DFT results

triclinic NaGdCl$_{4}$ in #2
functional: an estimate of Ce³⁺'s light (PBEsol ΔSCF and a learned potential's force constants, scaled to measurement)
estimated energy of Ce³⁺'s 5d-4f emission: 3.55 eV